Compound & Symmetry & System & Functional & Remark & Result & expt. \\
\hline
tetragonal Mo2 Si1 & P4/nmm, tetragonal & lattice fixed to that of Ti$_2$Si & WC & - & electronic DOS in a window of about ±0.2 eV centered on the Fermi energy 0.765 states/eV per atom & - \\
hexagonal B2 S1 Sb1 Zr4 & P-6m2, hexagonal & - & r²SCAN & doubtful & room-temperature resistivity 34.3 μΩ cm & - \\
orthorhombic Mo2 Nb1 & Cmme, orthorhombic & - & r²SCAN & - & electron-phonon coupling constant λ 0.341; electronic MFP λ$_e$ (T = 300 K) 12.13 nm & - \\
orthorhombic As1 Nb1 P1 Ta1 & Pmm2, orthorhombic & biaxially strained by -3% in the (001) plane & HSE12s & - & calculated energy gap 0.00 eV & - \\
SnGe6Si & I-4 & +2% biaxial strain in the (001) plane & GFN1-xTB (tight binding) & without LO-TO splitting & top zone-centre optical mode 294 cm-1 & - \\
Ni2CuAl3 & P-3m1 & - & HSE & - & formation energy from the elements -0.57 eV atom⁻¹ & - \\
SrSc2TiO6 & P-3m1 & on the lattice of SrSc2HfO6 & r²SCAN & - & calculated energy gap 2.04 eV & - \\
orthorhombic Cu9 Rh1 Sn2 & Immm, orthorhombic & - & DFT-LDA & doubtful: it includes the strain energy of another functional's geometry & energy of mixing ΔE$_{mix}$ (reference states: Cu$_3$Sn and Cu$_3$Rh, both in space group I4/mmm) -14.62 meV/atom & - \\
rhombohedral Mg2 S1 Se1 & R-3m, rhombohedral & biaxially strained by +1% in the (0001) plane & RS-DDH & - & calculated E$_g$ (direct) 3.875 eV & - \\
Sc2Zr2Cd & I4/mmm & - & MACE-MPA-0 (machine-learned potential) & - & minimum optical phonon frequency ω$_{min}$ at the Γ point (imaginary modes negative) 75.59 cm-1 & - \\
trigonal Rb1 Sc1 Se2 & P-3m1, trigonal & - & r²SCAN & - & crystal density 4.289 g/cc; nearest-neighbor distance averaged over all atoms 2.920 Å; a-axis lattice constant 4.004 Å; c-axis lattice parameter 8.042 Å; average of the 6 shortest interatomic distances from the Rb site 3.427 Å & - \\
spinel MgV$_2$O$_4$ & Fd-3m, cubic & - & r²SCAN & not the ground state & electronic DOS in a window of about ±0.4 eV centered on the Fermi energy 0.513 states/eV per atom; spin polarisation in the vicinity of the Fermi level 99.55 %; maximum spin magnetic moment on a single atom 1.647 μ_B & ordered moment = 0.47 μB (for V, the component along c, at a low temperature, by neutron diffraction, on a single crystal) \\
trigonal Al2 In1 P3 & P3m1, trigonal & biaxially strained by +1% in the (0001) plane & r²SCAN & - & a-axis lattice constant 4.007 Å; c-axis lattice parameter 9.691 Å; crystal density 3.225 g/cc; nearest-neighbor distance averaged over all atoms 2.396 Å; shortest Al–neighbor distance in the first coordination shell 2.353 Å; first-shell Al bond distance (max.) 2.426 Å & - \\
trigonal Hf1 La1 O6 Sb1 & P312, trigonal & - & PET-MAD-S 1.6 (machine-learned potential) & - & bulk modulus B$_0$ 134 GPa & - \\
rhombohedral C2 O6 Rb1 Sc1 & R-3, rhombohedral & - & r²SCAN & - & static ε$_r$ 7.8 & - \\
tetragonal C4 Hf1 Mo2 V1 & P4/mmm, tetragonal & - & HSE & - & calculated energy gap 0.00 eV & - \\
tetragonal Al2 As3 Ga1 & I-4m2, tetragonal & biaxially strained by +1.2% in the (110) plane & HSE & - & calculated energy gap 1.99 eV & - \\
rhombohedral Cu1 La1 O3 & R-3c, rhombohedral & - & r²SCAN & - & atomic volume 11.5 Å³ per atom & volume = 11.54 Å³/atom (diffraction) \\
tetragonal Al3 As2 N1 & I-4m2, tetragonal & -0.75% [110] uniaxial strain & r²SCAN & - & a-axis lattice constant 3.716 Å; c-axis lattice parameter 15.35 Å; crystal density 3.835 g/cc; nearest-neighbor distance averaged over all atoms 2.211 Å; shortest Al–neighbor distance in the first coordination shell 2.037 Å; first-shell Al bond distance (max.) 2.386 Å & - \\
tetragonal Ca2 Li1 P1 Se1 & P4/mmm, tetragonal & biaxially strained by -4.5% in the (001) plane & GW (G0W0@r2SCAN) & - & calculated energy gap 2.62 eV & - \\
tetragonal Cu1 Hg1 Na1 Se4 Sn1 & I-4, tetragonal & - & r2SCAN+rVV10 & - & calculated E$_g$ (direct) 0.232 eV & - \\
rhombohedral Ba1 Cu1 Sn1 Zn1 & R3m, rhombohedral & - & SevenNet-0 (machine-learned potential) & - & modulus of rigidity (Hill average) 9.61 GPa; Hill-averaged Young's modulus 26.82 GPa; stiffness matrix element C11 62.99 GPa; stiffness matrix element C12 48.20 GPa; stiffness matrix element C13 31.37 GPa; stiffness matrix element C33 49.12 GPa & - \\
ScSnTe & P4/nmm & at 4 GPa & HSE & - & calculated energy gap 0.00 eV & - \\
trigonal Cd1 Hg5 Te6 & P3m1, trigonal & +1.6% [0001] uniaxial strain & BEEF-vdW & without LO-TO splitting & top zone-centre optical mode 132 cm-1 & - \\
tetragonal As1 Cu3 S4 & I-42m, tetragonal & +3% [100] uniaxial strain & HSE & - & strain energy per atom 2.982 meV/atom; applied uniaxial stress (σ > 0 for tension) 1.761 GPa & - \\
monoclinic Cl4 F2 Ge1 Rb2 & C2/m, monoclinic & - & HSE & - & atomic volume 26.8 Å³ per atom & - \\
monoclinic Cs2 H1 I1 Se1 & P2$_1$/m, monoclinic & - & r²SCAN & without LO-TO splitting & top zone-centre optical mode 2373 cm-1 & - \\
orthorhombic Mo4 Nb1 Ta1 & Cmmm, orthorhombic & - & r2SCAN+SOC & - & formation energy from the elements -0.15 eV atom⁻¹ & - \\
orthorhombic Cs1 Ga1 Se4 Zn2 & I222, orthorhombic & - & PET-OMAD-S (machine-learned potential) & - & atomic volume 29.5 Å³ per atom & - \\
tetragonal C1 Si7 & I-42m, tetragonal & under 10 GPa pressure & GGA-PBEsol & - & atomic volume 15.8 Å³ per atom & - \\
tetragonal Co1 Si6 Sr1 & P4/mmm, tetragonal & - & r²SCAN & - & room-temperature resistivity 28.6 μΩ cm & - \\
tetragonal Ag1 Cr1 Hf1 & P4/nmm, tetragonal & - & BLYP & - & atomic volume 17.7 Å³ per atom & - \\